crystal, symmetry, system, theory, remark, result, experiment
CdBi2O6, P-31m, -, HSE06, -, theoretical smallest direct gap 1.514 eV, -
Cs4CdAs2, R-3m, -, BLYP+D3(BJ), -, volume 46.8 Å³ per atom, -
Sc6ZrTiO2, Cm, -, r²SCAN, -, bulk modulus 90 GPa, -
PbSnS2, Amm2, -1% biaxial strain parallel to (001), HSE06, doubtful, hole mass (harmonic mean over directions) 0.207 m_e, -
AlB5N4P2, P-6m2, -, r²SCAN+rVV10, -, electron effective mass 0.39 electron masses, -
Ti4Ga2GeC, P-3m1, -, PBEsol, -, density of states within about 0.2 eV of the Fermi level 0.691 states/eV per atom, -
MoRu2Co, Pmm2, -, LDA, -, density of states within about 0.2 eV of the Fermi level 0.883 states/eV per atom, -
SiTe, Cmc21, -, r²SCAN+rVV10, -, electron effective mass 0.23 electron masses, -
FeGe2F6, P-1, -3% biaxial strain parallel to (001), LDA+U, -, magnetic moment 0.44 μB per atom, -
Ga3Se2S, P3m1, at 4 GPa, PBE0-1/3, -, theoretical smallest direct gap 3.170 eV, -
Co5AgCu, I4mm, -, PBEsol, -, density 9.610 g/cm³; mean distance to the nearest neighbour 2.444 Å; lattice constant a 2.544 Å; lattice constant c 24.90 Å; mean distance from the Ag site to its 12 nearest neighbours 2.671 Å, -
Ag4Cu2Sn2SOTe6, Cm, -, r²SCAN, -, density of states within about 0.4 eV of the Fermi level 0.400 states/eV per atom, -
Fr4NaAg3S4, C2/m, at 4 GPa, HSEsol, -, theoretical band gap 2.70 eV, -
Ti5Cu4Al, P4/mmm, -, MACE-MPA-0 (machine-learned potential), -, shear modulus (Hill average) 37.11 GPa; Young's modulus (Hill average) 100.8 GPa; elastic constant C11 143.0 GPa; elastic constant C12 96.19 GPa; elastic constant C13 112.4 GPa; elastic constant C33 140.4 GPa, -
Ni5Co2Cu4, Cm, -, EAM (force field), -, volume 11.3 Å³ per atom, -
MgAu2Ga, Fm-3m, -, PBEsol, -, volume 16.8 Å³ per atom, "MgAu2Ga (P63/mmc): volume = 17.91 Å³/atom (297 K, diffraction)"
BaTeSe2, P4mm, -, PET-OMat-S (machine-learned potential), -, volume 32.5 Å³ per atom, -
W3MoS6Se2, P3m1, -, HSEsol, -, theoretical smallest direct gap 1.374 eV, -
CoFe7, Fm-3m, -, MEAM (force field), without LO-TO splitting, highest zone-center phonon 266 cm⁻¹, -
CSi5, R32, -1% biaxial strain parallel to (0001), HSE06, -, lattice constant a 6.103 Å; lattice constant c 17.63 Å; density 2.670 g/cm³; mean distance to the nearest neighbour 2.018 Å; shortest distance from C to its first shell of neighbours 1.722 Å; longest distance from C to its first shell of neighbours 1.722 Å, -
Mn2FePtNi2, P3m1, -, SOGGA, -, formation energy 0.03 eV per atom, -
Hf2InN, P63/mmc, -, SevenNet-0 (machine-learned potential), -, formation energy -1.07 eV per atom, -
LaYbH2O4, Pm, "-2.4% biaxial strain in the (100) plane, other dimensions held", HSE06, -, onset of strong absorption (10 per μm) 6.650 eV; reflectance at 589 nm 8.771 %; refractive index at 589 nm 1.842; extinction coefficient at 589 nm 0.000; refractive index at 193 nm 2.251; extinction coefficient at 193 nm 0.074, -
CuAlTe2, I-42d, -1.6% uniaxial strain along [100], PBEsol, -, volume 26.8 Å³ per atom, -